Simulation summary

Q: What does DFT (r2SCAN) give for the (110) face of tetragonal InSn₂Se₄ (indium tin selenide) in I4̄2d (10.4-Å-thick slab)?
A: The calculated band gap is 0.0 eV.

Task: estimate the MACE-MPA-0 (machine-learned potential) result for an antimony-on-sulfur substitution (site 3 of 3) in monoclinic AgCsTeS₃ in P2₁/c (site fraction 1/12).
Answer: energy of substitution 1.4 eV

Task: estimate the DFT (PBEsol) result for cubic Pd₂Si (palladium silicide) in Fm3̄m.
Answer: enthalpy of formation -0.7 eV atom⁻¹
Experimentally, Pd2Si (P-62m) has a formation enthalpy of -0.8297 eV/atom.

Q: What does MS2 give for tetragonal intermetallic NiCoAl₅ in P4/mmm?
A: The near-Fermi-level density of states (DOS, window half-width ≈ 0.4 eV) is 0.339 states/eV per atom.

Task: estimate the DFT (r2SCAN) result for a neutral vanadium-on-magnesium antisite (site 1 of 3) in tetragonal Mg₆VFeO₈ (magnesium vanadium iron oxide) in P4/mmm (32 atoms/cell) (remark: doubtful).
Answer: near-Fermi-level density of states (DOS, window half-width ≈ 0.4 eV) 0.191 states/eV per atom and spin polarization near the Fermi level 37.37 %

Q: What does MACE-MPA-0 (machine-learned potential) give for the orthorhombic intermetallic NiSn₂(010) surface in Pnma (8.0-Å-thick slab)?
A: The surface formation energy is 0.7 J/m^2.

Q: What does r2SCAN+D3(BJ)-ATM give for trigonal Ta₆S₁₁Br in P3 (widely separated impurity pair) (remark: doubtful: the cells may differ in a second way, such as a distortion that only some of them made, so their differences needn't come from the stated change)?
A: The defect–defect interaction energy (negative if attractive) is -0.294 eV.

Task: estimate the PET-OMAD-S (machine-learned potential) result for tetragonal intermetallic InAlBi₂ in I4̄2d.
Answer: bulk modulus B 39 GPa

Task: estimate the vdW-DF2 result for a neutral aluminum-on-gallium antisite (next to 3 N) in monoclinic AlGaNAs in Cm (36 atoms/cell).
Answer: near-Fermi-level density of states (DOS, window half-width ≈ 0.4 eV) 0.073 states/eV per atom

Task: estimate the MACE-MPA-0 (machine-learned potential) result for orthorhombic Ba₄CuAu₃As₄ (barium copper gold arsenide) in Imm2.
Answer: bulk modulus B 52 GPa

Q: What does PET-OMat-S (machine-learned potential) give for orthorhombic ZrHf₂CN₂ in Immm?
A: The atomic volume is 12 Å3/atom.

Q: What does HISS give for orthorhombic In₂BiSe (indium bismuth selenide) in Fddd?
A: The atomic volume is 27 Å3/atom.

Task: estimate the DFT (PBEsol) result for the stannite CdAg₂GeSe₄(100) surface (11.7-Å-thick slab).
Answer: ionization potential 5.9 eV

Q: What does DFT (PBEsol) give for the rhombohedral InCdSbS(112̄0) surface in R3m (8.8-Å-thick slab)?
A: The surface formation energy is 0.3 J/m^2.

Task: estimate the hybrid DFT (HSE06) result for the tetragonal intermetallic Sr₄Mg₃Al(110) surface in P4/mmm (8.6-Å-thick slab).
Answer: work function φ 2.8 eV

Q: What does hybrid DFT (HSE06) give for the (001) surface of Mn3Si in Pmmn (4.2 Å film)?
A: The calculated band gap is 0.0 eV.
In experiments on bulk Mn3Si (Fm-3m), the band gap is 0 eV (a metal, no gap).